Computed values

sodium thallide [P63/mmc]
functional: r²SCAN
E_f: -0.12 eV/atom
lab value: NaTl (Fd-3m): formation enthalpy -37.65 kJ/mol, or -0.1951 eV/atom (quoted from Kubaschewski)